DFT results

PET-OMat-S (machine-learned potential) gives the (11-20) surface of Ba2ScCAs in P-6m2 (slab thickness = 8.3 Å) a surface formation energy of 0.10 J/m^2.
r2SCAN+D3(BJ) predicts that CdCl2 in R-3m has an electron band mass of 0.38 m0.
GGA-PBE predicts that Cs2PbSnI6 in Pmc2_1 has a formation enthalpy of -1.18 eV atom⁻¹.
r²SCAN gives MgAgAs-type ScAuSn an a of 6.465 Å. In the lab, ScAuSn (F-43m) shows a = 6.419 Å (diffraction).
LDA predicts that the (010) surface of NbPt2 in Immm (slab thickness = 9.9 Å) (remark: doubtful: it includes the strain energy of another functional's geometry) has a surface formation energy of 3.26 J/m^2.
rSCAN gives ordered InSb0.5As0.5 in P-4m2 a calculated bandgap energy of 0.00 eV. In experiments on InSb0.5As0.5 (alloy, zinc blende, F-43m), the band gap is 0.11 eV (film, 5 K, magneto-infrared transmission).
GGA-PBEsol predicts that the (010) surface of AuCuSb in Pmm2 (slab thickness = 14.7 Å) has an average nearest-neighbor distance ⟨dNN⟩ of 2.641 Å, a film thickness measured between the outermost atomic centers of 12.67 Å and a separation of the closest pair of atoms of 2.571 Å.
MACE-MPA-0 (machine-learned potential) gives ordered Zn0.25Hg0.75S in P-43m a formation enthalpy of -0.29 eV atom⁻¹.
r²SCAN gives the (0001) surface of TaCo3 in R-3m (slab thickness = 4.1 Å) a WF of 4.90 eV.
GGA-PBE predicts that Co in Fm-3m has a magnetic moment per atom of 1.61 μB per atom. Experimentally, it has a saturation moment per atom of 1.7 μB (fcc, approximate value).
GGA-PBE predicts that the (010) surface of PtNiGe2 in Pmc2_1 (slab thickness = 6.1 Å) has a surface formation energy of 1.52 J/m^2.
PET-OMat-S (machine-learned potential) predicts that the (010) surface of CoPtNi in Imm2 (slab thickness = 7.2 Å) has a surface formation energy of 2.27 J/m^2.
optB88-vdW predicts that TiSn2Se6 in R-3 has a density of states N(E) averaged over approximately EF ± 0.4 eV of 0.466 states/eV per atom.
SevenNet-0 (machine-learned potential) gives ordered Hf0.25Ti0.75N in Cmmm a formation enthalpy of -1.80 eV atom⁻¹.
LDA gives a two-dimensional structure of α-SnSe in Pnma (1L) (remark: doubtful) a hole effective mass (harmonic mean over directions) of 0.123 m0.
PET-OMat-S (machine-learned potential) gives a neutral N vacancy in rock-salt HfN in Fm-3m (32-atom cell, Hf-rich) an energy of formation of -0.24 eV.
MACE-MPA-0+D3(BJ) (machine-learned potential) predicts that the (010) surface of BaPSe3 in P2_1/c (slab thickness = 16.3 Å) has a surface formation energy of 0.54 J/m^2.
GGA-PBE predicts that the (10-10) surface of hexagonal close-packed Ru (slab thickness = 14.1 Å) has an average nearest-neighbor distance ⟨dNN⟩ of 2.642 Å, a film thickness measured between the outermost atomic centers of 12.36 Å and a separation of the closest pair of atoms of 2.618 Å.
MACE-MPA-0 (machine-learned potential) gives a neutral O vacancy (site 2 of 4) in Ba2LaCu3O7 in Pmmm (26-atom cell, from the pure elements) an energy of formation of 1.16 eV.
rev-vdW-DF2 predicts that a two-dimensional structure of VFeBr6 in R3 (2 ML) (remark: not the ground state) has a density of states N(E) averaged over approximately EF ± 0.2 eV of 1.468 states/eV per atom, a degree of spin polarisation around EF of 8.70 % and a largest on-site spin moment of 3.557 μ_B.
PBE+D3(BJ) predicts that a sheet of 2H-TaS2 in P63/mmc (4 layers) has a cleaving energy of 0.55 J/m^2.
Stillinger-Weber (force field) predicts that the (100) surface of HgZn2Se3 in Imm2 (slab thickness = 8.2 Å) has a surface formation energy of 0.78 J/m^2.
PET-OMat-S (machine-learned potential) gives Cd substituting for In in ScInN2 in P4/mmm (1 in 8) a ΔE_sub of 1.29 eV.
PBE+U gives SrMgHfTiO6 in Pmm2 (remark: doubtful: it includes the strain energy of another functional's geometry) an E_mix (ref. Sr2HfTiO6 and Mg2HfTiO6, both P4mm) of -0.309 meV per atom.
GGA-PBEsol gives the (10-11) surface of sapphire (Al2O3) (slab thickness = 9.9 Å) a calculated direct band gap of 3.618 eV. Experiment gives bulk Al2O3 (α (sapphire), R-3c) a band gap of 8.8 eV.
WC gives an Ag dopant on an Au site in A15 Ti3Au (sublattice concentration 1/8) (remark: doubtful: it includes the strain energy of another functional's geometry) a ΔE_sub of 1.47 eV.
LDA gives the (11-20) surface of BaSrZnAs2 in P3m1 (6.6 Å film) an ionisation energy of 3.61 eV.
GGA-PBEsol gives Na3ICl2 in C2/c an electron band mass of 0.34 m0.
LDA gives NiFe in R-3m a density of states N(E) averaged over approximately EF ± 0.2 eV of 0.930 states/eV per atom, a mean magnitude of the group velocity on the Fermi surface of 3.390 10⁵ m/s, a degree of spin polarisation around EF of -53.77 % and a largest on-site spin moment of 2.441 μ_B. As measured, Fe0.5Ni0.5 (alloy, Fm-3m) has an ordered moment of 2.6 μB (for Fe, neutron diffraction and magnetometry).
HSE06+D3(BJ) predicts that a Sb dopant on a Si site (site 1 of 2) in GeSi2N4 in Cc (sublattice concentration 1/8) has a calculated widest band gap in the vicinity of the Fermi level of 1.409 eV, a calculated energy separation between the highest filled and lowest empty states of 0.791 eV, a net spin magnetization integrated over the cell of 0.996 μ_B and a largest on-site spin moment of 0.180 μ_B.
GGA-PBE predicts that a neutral vacant B site in AlBNSb in R3m (supercell of 28 atoms) has a density of states N(E) averaged over approximately EF ± 0.4 eV of 0.124 states/eV per atom.
LDA predicts that Nb substituting for Zr in ZrCo2 in Fd-3m (1 in 8) has a density of states N(E) averaged over approximately EF ± 0.4 eV of 1.216 states/eV per atom.